HSE06 gives hexagonal CdSe ([1-100], [0001] shear strain component = +3.38%) a calculated band gap of 1.53 eV. Experimentally, unstrained CdSe (P63mc) has a band gap of 1.7 eV (300 K). HSE06 predicts that Mg4ZnCu3 in P4/mmm has a calculated band gap of 0.00 eV. HSE06 gives In5GaAs2Sb4 in C2 ((001)-plane biaxial strain: +4.5%, cell clamped out of plane) a calculated band gap of 0.00 eV. HSE06 predicts that brookite TiO2 in Pbca (+1.6% uniaxial strain along [001]) has a calculated band gap of 3.89 eV. Measurements on unstrained TiO2 (brookite, Pbca) find a band gap of 3.0 eV. DD-RSH-CAM predicts that BiSb3S4Te2 in Cm has a calculated band gap of 0.88 eV. HSE06 gives SiC in C2/m (-3.6% strain along the [100] axis, no transverse cell relaxation) a calculated band gap of 0.81 eV. In experiments on unstrained SiC (6H, P63mc), the band gap is 3.0 eV (298 K). HSE06 gives HfPbO4 in Pmmm a calculated band gap of 1.72 eV. HSE06 predicts that CdCN2 in R-3m (-1.5% uniaxial strain parallel to [11-20]) has a calculated band gap of 3.56 eV. DSH predicts that BeZnTeSe in Cc has a calculated band gap of 3.31 eV. HSE06 predicts that Cd4BeSe2Te3 in Imm2 has a calculated band gap of 1.49 eV. HSE06 predicts that CaMgAgY in F-43m has a calculated band gap of 0.00 eV. HSE06+D3(BJ) gives BrF5 in Cmc2_1 (external pressure of 1.5 GPa) a calculated band gap of 5.60 eV. r2SCAN gives AuZn in Pmma (on the lattice of AuAg) a calculated band gap of 0.00 eV. Experiment gives unstrained AuZn (CsCl type, Pm-3m) a band gap of 0 eV (a metal, no gap). HSE06 gives ZrIrCu in Cmcm (external pressure of 20 GPa) a calculated band gap of 0.00 eV. HISS gives ZnCd4SSe4 in Imm2 a calculated band gap of 2.06 eV. r²SCAN+D3(BJ)-ATM gives Na3LiSr2O4 in Cm a calculated band gap of 3.51 eV. HSE06 predicts that wurtzite CdTe (biaxial ε_∥ = +0.75%, (11-20) plane) has a calculated band gap of 1.48 eV. Experimentally, CdTe (P63mc) has a band gap of 1.47 eV (film, UV-Vis absorption). DD-RSH-CAM gives KCl2 in I4/mmm a calculated band gap of 6.94 eV. LDA gives Hg5SSeTe3 in R3m (+2% uniaxial strain along [0001]) a calculated band gap of 0.00 eV. LDA predicts that AgSn2 in Fm-3m (on the lattice of CuSn2) has a calculated band gap of 0.00 eV. AM05 predicts that Mg2Zn3S3Te2 in R3m (+1% uniaxial strain parallel to [1-100]) has a calculated band gap of 0.71 eV. PBEsol gives MgBeZn2Te4 in R3m a calculated band gap of 1.63 eV. LDA gives Sn5Se4Te in Immm a calculated band gap of 0.00 eV. In the lab, SnSe0.8Te0.2 (alloy, Pnma) shows an optical gap of 0.6 eV (298 K, Te content approximately 20%, near solubility limit). PBEsol+DMFT predicts that CrGaV2O8 in C2/m has a calculated band gap of 2.16 eV. HSE12 gives CdMg3Se4 in Pmm2 a calculated band gap of 3.23 eV. HSE06 predicts that ZrSnS3Se in C2/m has a calculated band gap of 0.74 eV. LDA gives CaRu2P2 in I4/mmm (on the lattice of CaCo2P2) a calculated band gap of 0.00 eV. PBEsol gives Ga3Al2P3As2 in R3m a calculated band gap of 1.16 eV. HSE06 predicts that Ba2OsBiO6 in R-3 (+1.5% strain along the [1-100] axis, no transverse cell relaxation) (remark: not the ground state) has a calculated band gap of 2.13 eV. GW (G0W0@HSE06) predicts that CsNbS2 in P-6m2 has a calculated band gap of 0.68 eV. LAK predicts that Co2HfGa in P4/mmm (biaxial ε_∥ = +3%, (001) plane) has a calculated band gap of 0.00 eV. r²SCAN+SOC gives Ti3Ru in Immm (biaxial ε_∥ = -2%, (001) plane) a calculated band gap of 0.00 eV.